Experiment gives Cu2MnSiS4 (Pmn21) an ordered moment of 4.1 μB (for Mn, 2 K, neutron powder diffraction). Calculations on Cu₂MnSiS₄ (I4̄2m) with HSE yield a direction-averaged hole mass mh (harmonic mean) of 0.538 m_e and a largest on-site spin moment of 4.374 μB.
With DFT-LDA, we obtain for Mg₄SnSb(1 0 1) (P4/mmm) (3.9 Å thick) a vacuum work function of 3.14 eV.
Calculations on Co₇RhZn₄B₄ (P1) with PET-OMat-S (machine-learned potential) yield a transverse acoustic velocity vT in polycrystalline form of 3.174 km/s and a θD from the mean sound velocity of 483.6 K.
Calculations on HfZrNb₂Se₆Te₂ (Pm) with revTPSS (remark: doubtful: it includes the strain energy of another functional's geometry) yield an E_form of -0.98 eV per atom.
With r²SCAN, we obtain for a neutral missing S atom (site 7 of 7) in Mg₃Zn₄S₇ (Cm) (42-site supercell) an average outward displacement of the defect's nearest neighbors of -0.298 Å and a largest displacement magnitude among host-lattice atoms of 0.537 Å.
With r2SCAN+D4, we obtain for In₃GaPAs₃ (P3m1) a volume per atom of 26.1 Å³/atom.
With rVV10, we obtain for a sheet of InGa3Se4 (P2/m) (2 layers) a CBM depth below vacuum of 4.70 eV.
With r²SCAN, we obtain for a P-on-S substitution (next to 2 S) in KTlS₃ (Cc) (substituted fraction x = 1/24) a calculated largest energy gap near the Fermi level of 0.624 eV and a calculated HOMO-LUMO gap of 0.624 eV.